Simulation summary

tin arsenide, thin film exposing the (10-10) face, film thickness ~10 Å; DFT-PBEsol; electron work function 4.78 eV
Ta4Nb (I4/m); PET-OMat-S (machine-learned potential); softest optical mode frequency at q = 0 (negative if unstable) 91.95 cm-1
MoCr (Cmmm), (0 1 0) facet, thickness t = 10.7 Å; DFT (LDA); density of states within about 0.2 eV of the Fermi energy 0.969 states/eV per atom
hexagonal tantalum diboride, point defect Sb(Ta), 6.25% Sb-doped; BEEF-vdW; density of states within about 0.4 eV of the Fermi energy 0.329 states/eV per atom
Ni8InSn2 (Immm); DFT-PBEsol; softest optical mode frequency at q = 0 (negative if unstable) 102.5 cm-1
ZrTa2Ge6 (C222); WC (remark: doubtful: it includes the strain energy of another functional's geometry); ZrGe2–TaGe2 mixing energy (P6222 endmembers as reference) -15.13 meV atom⁻¹
Ta2NbW3 (Cmmm); HSE12; density of states within about 0.4 eV of the Fermi energy 0.619 states/eV per atom
MnRh5Cu2 (I4/mmm); DFT-PBEsol; softest optical mode frequency at q = 0 (negative if unstable) 129.3 cm-1
Cd2Zn3O5 (Imm2), point defect Cu(Zn) (site 1 of 2), 1 out of 9; DFT-PBEsol; total spin moment m_s of the cell 1.042 μB; highest spin moment of any atom 0.560 μB
Ti4Co3IrAs4 (P-43m); DFT-PBEsol (remark: doubtful); static dielectric constant ε_0 28.7
IrPdSi2 (Pmc2_1), (1 1 0) facet, thickness t = 9.0 Å; HSEsol; electron work function 4.56 eV
MgY2Zn3 (P-3m1), La substituting for Y (site 3 of 3), 1 in 12; DFT-r2SCAN; substitution energy E_sub 0.22 eV
AgS2 (Fmmm), atomically thin sheet, 1-layer; r²SCAN+D3(BJ); valence band maximum below the vacuum level 5.75 eV
Nb6CP2 (C2/m), neutral point defect V(Nb) (3-fold site), 27-atom simulation cell; DFT-HSE06; density of states within about 0.4 eV of the Fermi energy 0.403 states/eV per atom
lithium peroxide (P-6m2), (11-20) facet, thickness t = 7.8 Å; DFT-HSE06; calculated energy band gap 3.67 eV [measured: bulk LiO (P63/mmc): optical gap 3.0 eV (powder, 295 K, UV/Vis diffuse reflectance)]
Sr6IrRhC6P4N2 (Pm); N12; formation energy per atom -0.23 eV atom⁻¹
LuSi2NbO8 (I-4), point defect Ge(Si) (site 2 of 2), 1 out of 8; r²SCAN+D3(BJ); substitution energy E_sub 3.51 eV
Ba3Fe2BiO9 (P-3m1); DFT-PBEsol; density of states within about 0.4 eV of the Fermi energy 0.253 states/eV per atom; spin polarization near E_F -13.46 %; highest spin moment of any atom 2.762 μB
TiSn2 (Fddd), neutral point defect V(Ti), 36-atom supercell, Ti-rich conditions; DFT-r2SCAN; defect formation energy 1.79 eV
WIrRh2 (Amm2), neutral point defect Ir(W) (site 2 of 2), 32 atoms per supercell, pure elements as reference; DFT-r2SCAN; defect formation energy 1.66 eV
tungsten diarsenide (C2/m), point defect Zn(W), 1 out of 12; DFT (LDA) (remark: doubtful: it includes the strain energy of another functional's geometry); substitution energy E_sub 1.30 eV
Ta8Ag (C2/m); DFT-r2SCAN; V/N 17.9 Å^3/atom
titanium aluminide (P3m1), neutral point defect Al(Ti) (site 5 of 5), 40-atom simulation cell; DFT-r2SCAN; density of states within about 0.4 eV of the Fermi energy 0.805 states/eV per atom
BaPdSn (P2_13), (1 1 0) facet, thickness t = 10.0 Å; DFT-r2SCAN; density of states within about 0.2 eV of the Fermi energy 0.431 states/eV per atom